formula & symmetry & system & theory & remark & result & expt. \\
\hline
TiTa & P4/mmm & - & PET-OMat-S (machine-learned potential) & - & mean atomic volume 18.0 Å3/atom & - \\
MnFe2Pt4Ni5 & P4mm & +3% uniaxial strain along [001] & PBEsol & - & density of states N(E) averaged over approximately E$_F$ ± 0.4 eV 0.893 states/eV per atom; near-E$_F$ spin polarization -34.22 %; maximum spin magnetic moment on a single atom 3.459 Bohr magnetons; ΔE vs. the undeformed cell 5.944 meV atom⁻¹; axial stress under uniaxial loading (tensile positive) 5.253 GPa & - \\
monoclinic YTaO$_4$ & P2$_1$ & +1% biaxial strain in (010), no Poisson relaxation & PBE & - & mean nearest-neighbor separation 2.047 Å; shortest Ta nearest-neighbour distance 1.952 Å; d$_{max}$ from Ta to its first coordination shell 2.209 Å & - \\
zinc blende GaN & - & +0.75% equibiaxial strain in (001) & PBE & - & ΔE vs. the undeformed cell 1.011 meV atom⁻¹; mean in-plane normal stress in the tension-positive convention 1.818 GPa & - \\
orthorhombic Mg$_2$SnTe$_3$ & Immm & - & PBEsol & - & mean atomic volume 27.8 Å3/atom & - \\
fluorite-type CoSi$_2$ & - & -3% equibiaxial strain in (001) & LDA & without LO-TO splitting & highest phonon wavenumber at q = 0 (without LO–TO splitting) 384 cm-1 & - \\
TiSiO4 & P-6m2 & +3% uniaxial strain along [1-100] & LDA & without LO-TO splitting & highest phonon wavenumber at q = 0 (without LO–TO splitting) 1202 cm-1 & - \\
antiperovskite Y$_3$InC & - & -2.4% equibiaxial strain in (110) & r2SCAN & - & ΔE vs. the undeformed cell 18.03 meV atom⁻¹; mean in-plane normal stress in the tension-positive convention -5.184 GPa & - \\
Hf2Ag & I4/mmm & at 1.5 GPa & PBEsol & without LO-TO splitting & highest phonon wavenumber at q = 0 (without LO–TO splitting) 164 cm-1 & - \\
hexagonal Na$_2$S & P6$_3$/mmc & - & GW (G₀W₀@PBE) & - & calculated E$_g$ 3.11 eV & - \\
hexagonal Cd$_2$BiCl & P-6m2 & - & PBEsol & - & mean atomic volume 31.6 Å3/atom & - \\
cubic GaAl & Pm-3m & - & SCAN & doubtful & mean carrier speed at the Fermi energy 15.88 10⁵ m/s & - \\
B2Te5 & I4/m & - & LAK & - & calculated lowest direct band-gap energy E$_{dir}$ 1.357 eV & - \\
InGaSb2 & P3m1 & - & PET-MAD-S 1.6 (machine-learned potential) & without LO-TO splitting & highest phonon wavenumber at q = 0 (without LO–TO splitting) 205 cm-1 & - \\
hexagonal Ti$_3$Co$_3$GeSi$_2$ & P-62m & - & PBE & - & E$_{form}$ -0.71 eV atom⁻¹ & - \\
Ta6GeSi & Pm-3 & +1% biaxial strain in the (001) plane & PBEsol & - & density of states N(E) averaged over approximately E$_F$ ± 0.2 eV 1.044 states/eV per atom; ΔE vs. the undeformed cell 3.885 meV atom⁻¹; mean in-plane normal stress in the tension-positive convention 3.800 GPa & - \\
cubic AgCu$_2$Ni & F-43m & - & PBE & - & density 9.243 g/cm^3; mean nearest-neighbor separation 2.578 Å; cell parameter a 5.954 Å; avg. NN distance at the Ni site (8 neighbors) 2.578 Å & - \\
trigonal ScVFe$_4$ & P-3m1 & - & PBE & - & E$_{form}$ -0.14 eV atom⁻¹ & - \\
tetragonal Mg$_2$GeSiP$_4$ & I-4 & 10 GPa & WC & - & calculated E$_g$ 0.25 eV & - \\
trigonal CdAl$_2$CGe & P3m1 & same cell size and shape as ZnAl$_2$CGe & PBE & - & density of states N(E) averaged over approximately E$_F$ ± 0.2 eV 0.472 states/eV per atom & - \\
CaC2-type LuC$_2$ & - & - & PET-OMAD-S (machine-learned potential) & - & mean atomic volume 12.2 Å3/atom & - \\
TiWO5 & Amm2 & -4.5% biaxial strain in the (100) plane & PET-OMat-S (machine-learned potential) & - & ΔE vs. the undeformed cell 91.97 meV atom⁻¹; mean in-plane normal stress in the tension-positive convention -27.41 GPa & - \\
rhombohedral InAlN$_2$ & R-3m & - & PBE & without LO-TO splitting & highest phonon wavenumber at q = 0 (without LO–TO splitting) 590 cm-1 & - \\
Ce2HfO6 & P-3m1 & - & MACE-MPA-0 (machine-learned potential) & - & E$_{form}$ -3.61 eV atom⁻¹ & - \\
monoclinic NiPdSi$_2$ & P2$_1$ & - & r2SCAN & - & density 7.224 g/cm^3; mean nearest-neighbor separation 2.395 Å; cell parameter a 4.475 Å; unit-cell parameter b 4.887 Å; cell length c 4.656 Å; cell angle beta (conventional cell) 92.48 ° & - \\
trigonal Zn$_8$S$_3$Se$_3$Te$_2$ & P3m1 & - & LDA & - & E$_{form}$ -0.64 eV atom⁻¹ & - \\
orthorhombic GeSi$_7$ & Cmm2 & 3 GPa & GFN1-xTB (tight binding) & without LO-TO splitting & highest phonon wavenumber at q = 0 (without LO–TO splitting) 494 cm-1 & - \\
AlGaN2 & P4/mmm & on the lattice of ScGaN2 & PBEsol & - & K$_0$ 111 GPa & - \\
zinc blende MgSe & F-43m & - & PBE & - & K$_0$ 45 GPa & MgSe (Fm-3m): bulk modulus = 62.8 GPa (powder, energy-dispersive X-ray diffraction under pressure) \\
BTaO4 & I41/amd & - & PBEsol & - & lowest Γ-point phonon frequency excluding acoustic modes (imaginary reported as negative) 151.8 cm-1; orientationally averaged electronic relative permittivity ε$_r$,∞ 5.157; long-wavelength index of refraction (isotropic average) 2.271; Δn (n$_e$ − n$_o$) -0.004 & - \\
cubic Al$_3$BAs$_4$ & P-43m & - & r2SCAN+D3(BJ) & - & mean atomic volume 20.2 Å3/atom & - \\
tetragonal Pb$_2$SSe & P4/mmm & - & PBEsol+SOC & - & mean atomic volume 26.9 Å3/atom & - \\